marcasite-type ruthenium diantimonide by DFT-HSE06 -> κ_lat (a axis, 300 K, HSE06 BTE) 26.59 W/mK, HSE06-BTE κl ∥ b at 300 K 27.78 W/mK, lattice thermal cond. κ_latt ∥ c (T = 300 K, HSE06, Boltzmann eq.) 30.46 W/mK, κ-weighted median phonon MFP (HSE06, BTE, 300 K) 65.4 nm, κL,avg (300 K, isotopically pure, BTE, HSE06) 29.87 W/mK, four-phonon scattering fraction for heat-carrying phonons at 300 K (BTE, HSE06) 4.2 %
ilmenite NaSbO3 (R-3) by DFT-HSE06 -> κ_lat (a axis, 300 K, HSE06 BTE) 12.29 W/mK, HSE06-BTE κl ∥ b at 300 K 12.29 W/mK, lattice thermal cond. κ_latt ∥ c (T = 300 K, HSE06, Boltzmann eq.) 3.13 W/mK, κ-weighted median phonon MFP (HSE06, BTE, 300 K) 42.5 nm, κL,avg (300 K, isotopically pure, BTE, HSE06) 9.26 W/mK, four-phonon scattering fraction for heat-carrying phonons at 300 K (BTE, HSE06) 8.4 %
CaZrN2 (R-3m) by DFT-HSE06 -> κ_lat (a axis, 300 K, HSE06 BTE) 15.27 W/mK, HSE06-BTE κl ∥ b at 300 K 15.27 W/mK, lattice thermal cond. κ_latt ∥ c (T = 300 K, HSE06, Boltzmann eq.) 8.91 W/mK, κ-weighted median phonon MFP (HSE06, BTE, 300 K) 20.9 nm, κL,avg (300 K, isotopically pure, BTE, HSE06) 13.48 W/mK, four-phonon scattering fraction for heat-carrying phonons at 300 K (BTE, HSE06) 8.1 %
wurtzite gallium nitride by DFT-HSE06 -> κ_lat (a axis, 300 K, HSE06 BTE) 236.68 W/mK, HSE06-BTE κl ∥ b at 300 K 236.68 W/mK, lattice thermal cond. κ_latt ∥ c (T = 300 K, HSE06, Boltzmann eq.) 231.75 W/mK, κ-weighted median phonon MFP (HSE06, BTE, 300 K) 353.5 nm, κL,avg (300 K, isotopically pure, BTE, HSE06) 319.40 W/mK, four-phonon scattering fraction for heat-carrying phonons at 300 K (BTE, HSE06) 5.5 % [measured: thermal conductivity 2 W/(cm K) (single crystal, 1e+18 carriers per cm³, in the basal plane, 298 K, n-type, laser flash), thermal conductivity 225 W/(m K) (wurtzite, along c, low defect density, natural isotopes)]
LN-type zinc metastannate by DFT-HSE06 -> κ_lat (a axis, 300 K, HSE06 BTE) 7.32 W/mK, HSE06-BTE κl ∥ b at 300 K 7.32 W/mK, lattice thermal cond. κ_latt ∥ c (T = 300 K, HSE06, Boltzmann eq.) 8.39 W/mK, κ-weighted median phonon MFP (HSE06, BTE, 300 K) 53.2 nm, κL,avg (300 K, isotopically pure, BTE, HSE06) 7.77 W/mK, four-phonon scattering fraction for heat-carrying phonons at 300 K (BTE, HSE06) 14.3 %
tetragonal AgZn2GaS4 (I-42m) by DFT-HSE06 -> κ_lat (a axis, 300 K, HSE06 BTE) 5.84 W/mK, HSE06-BTE κl ∥ b at 300 K 5.84 W/mK, lattice thermal cond. κ_latt ∥ c (T = 300 K, HSE06, Boltzmann eq.) 5.29 W/mK, κ-weighted median phonon MFP (HSE06, BTE, 300 K) 139.5 nm, κL,avg (300 K, isotopically pure, BTE, HSE06) 5.73 W/mK, four-phonon scattering fraction for heat-carrying phonons at 300 K (BTE, HSE06) 23.2 %
monoclinic Ca2Ni3O8 (C2/m) by DFT-HSE06 -> κ_lat (a axis, 300 K, HSE06 BTE) 15.42 W/mK, HSE06-BTE κl ∥ b at 300 K 22.55 W/mK, lattice thermal cond. κ_latt ∥ c (T = 300 K, HSE06, Boltzmann eq.) 25.47 W/mK, κ-weighted median phonon MFP (HSE06, BTE, 300 K) 73.0 nm, κL,avg (300 K, isotopically pure, BTE, HSE06) 21.39 W/mK, four-phonon scattering fraction for heat-carrying phonons at 300 K (BTE, HSE06) 2.4 %
wurtzite GaP (P63mc) by DFT-HSE06 -> κ_lat (a axis, 300 K, HSE06 BTE) 116.26 W/mK, HSE06-BTE κl ∥ b at 300 K 116.26 W/mK, lattice thermal cond. κ_latt ∥ c (T = 300 K, HSE06, Boltzmann eq.) 109.28 W/mK, κ-weighted median phonon MFP (HSE06, BTE, 300 K) 1182.2 nm, κL,avg (300 K, isotopically pure, BTE, HSE06) 125.85 W/mK, four-phonon scattering fraction for heat-carrying phonons at 300 K (BTE, HSE06) 19.6 % [measured: GaP (F-43m): thermal conductivity 75 W/(m K) (300 K), thermal conductivity 110 W/(m K) (300 K)]
marcasite-type ruthenium diphosphide by DFT-HSE06 -> κ_lat (a axis, 300 K, HSE06 BTE) 49.79 W/mK, HSE06-BTE κl ∥ b at 300 K 52.96 W/mK, lattice thermal cond. κ_latt ∥ c (T = 300 K, HSE06, Boltzmann eq.) 57.75 W/mK, κ-weighted median phonon MFP (HSE06, BTE, 300 K) 102.9 nm, κL,avg (300 K, isotopically pure, BTE, HSE06) 59.05 W/mK, four-phonon scattering fraction for heat-carrying phonons at 300 K (BTE, HSE06) 1.6 %
cubic Ca6ZrO8 (Fm-3m) by DFT-HSE06 -> κ_lat (a axis, 300 K, HSE06 BTE) 6.93 W/mK, HSE06-BTE κl ∥ b at 300 K 6.93 W/mK, lattice thermal cond. κ_latt ∥ c (T = 300 K, HSE06, Boltzmann eq.) 6.93 W/mK, κ-weighted median phonon MFP (HSE06, BTE, 300 K) 54.8 nm, κL,avg (300 K, isotopically pure, BTE, HSE06) 7.00 W/mK, four-phonon scattering fraction for heat-carrying phonons at 300 K (BTE, HSE06) 4.6 %
orthorhombic BaBe2Si2O7 (Pmn2_1) by DFT-HSE06 -> κ_lat (a axis, 300 K, HSE06 BTE) 4.06 W/mK, HSE06-BTE κl ∥ b at 300 K 5.14 W/mK, lattice thermal cond. κ_latt ∥ c (T = 300 K, HSE06, Boltzmann eq.) 5.23 W/mK, κ-weighted median phonon MFP (HSE06, BTE, 300 K) 7.9 nm, κL,avg (300 K, isotopically pure, BTE, HSE06) 4.86 W/mK, four-phonon scattering fraction for heat-carrying phonons at 300 K (BTE, HSE06) 5.8 %
hexagonal yttrium indium oxide (P6_3cm) by DFT-HSE06 -> κ_lat (a axis, 300 K, HSE06 BTE) 11.21 W/mK, HSE06-BTE κl ∥ b at 300 K 11.21 W/mK, lattice thermal cond. κ_latt ∥ c (T = 300 K, HSE06, Boltzmann eq.) 12.17 W/mK, κ-weighted median phonon MFP (HSE06, BTE, 300 K) 87.5 nm, κL,avg (300 K, isotopically pure, BTE, HSE06) 11.54 W/mK, four-phonon scattering fraction for heat-carrying phonons at 300 K (BTE, HSE06) 3.2 %